First-principles data

formula & space group & case & theory & remark & result & observed \\
\hline
Sc$_4$SbTe$_3$(100) surface & I4/mmm, #139 & film 5.8 angstroms in thickness & DFT (r2SCAN) & - & electron work function 3.65 eV & - \\
Sc$_{10}$Ge$_4$N$_3$ & I4/mmm, #139 & neutral nitrogen-site vacancy (VN) (site 1 of 2), simulation box of 34 atoms & r2SCAN+D3(BJ) & - & DOS within ~0.4 eV of E$_F$ 0.674 states/eV per atom & - \\
NbCo(10$\bar{1}$0) surface & P6$_3$/mmc, #194 & film 4.3 angstroms in thickness & DFT (r2SCAN) & - & DOS within ~0.2 eV of E$_F$ 0.990 states/eV per atom; spin polarization around the Fermi energy -39.41 %; maximum site-projected spin moment 1.757 μ_B & - \\
MgCd4S3Se2 & P1 & - & SOGGA & - & calculated largest spacing between adjacent energy levels near the Fermi level 0.751 eV; calculated energy gap between occupied and unoccupied states 0.751 eV & - \\
VPd$_2$Cu & Fmmm, #69 & substitutional chromium on the vanadium site (Cr$_{\mathrm{V}}$), sublattice concentration 1/8 & DFT (r2SCAN) & - & energy of substitution 0.39 eV & - \\
AlSnS$_2$ & R$\bar{3}$m, #166 & neutral antisite sulfur on the aluminum sublattice (SAl), simulation box of 28 atoms & DFT (LDA) & - & DOS within ~0.4 eV of E$_F$ 0.161 states/eV per atom & - \\
MgTi$_2$Nb(110) surface & P4/mmm, #123 & film 4.7 angstroms in thickness & DFT (PBEsol) & - & DOS within ~0.2 eV of E$_F$ 1.465 states/eV per atom & - \\
Y5Ir3 & P63/mcm & Ta substituting for Y (14-fold site), 1 in 20 & BEEF-vdW & - & DOS within ~0.4 eV of E$_F$ 0.763 states/eV per atom & - \\
Ti$_4$Si$_3$Ge & P2/m, #10 & neutral silicon-site vacancy (VSi) (site 3 of 3), 32-atom cell, chemical potentials of the pure elements & DFT (PBEsol) & - & E$_{form}$ 2.41 eV & - \\
Pb$_2$SeTe(010) surface & C2/m, #12 & film 4.4 angstroms in thickness & DFT (PBEsol) & - & calculated smallest direct gap 1.340 eV & bulk PbSe0.5Te0.5 (alloy, Fm-3m): band gap 0.3 eV (300 K, optical gap) \\
HfZr$_4$Se$_7$Te$_3$ & P3m1, #156 & - & DFT (r2SCAN) & - & DOS within ~0.4 eV of E$_F$ 0.194 states/eV per atom & - \\
ScHf$_5$C$_6$ & - & thin (010)-oriented layer, approximately 10 Å thick, {110} in cubic notation, with zirconium replacing the outermost hafnium & hybrid DFT (HSE06) & - & DOS within ~0.2 eV of E$_F$ 0.234 states/eV per atom & - \\
Zr2Zn2GaAl & P-6m2 & - & DFT (PBEsol) & without LO-TO splitting & highest phonon wavenumber at q = 0 (without LO–TO splitting) 359 cm-1 & - \\
ZrCuSi(001) surface & Pnma, #62 & film 3.6 angstroms in thickness & DFT (PBEsol) & - & DOS within ~0.2 eV of E$_F$ 0.850 states/eV per atom & - \\
MoPt$_6$Pd & P4/mmm, #123 & - & vdW-DF3-opt1 & - & DOS within ~0.4 eV of E$_F$ 0.982 states/eV per atom & - \\
InNbO4 & P2/c & Al substituting for In, 1 in 4 & DFT (r2SCAN) & - & calculated largest spacing between adjacent energy levels near the Fermi level 3.781 eV; calculated energy gap between occupied and unoccupied states 3.781 eV & - \\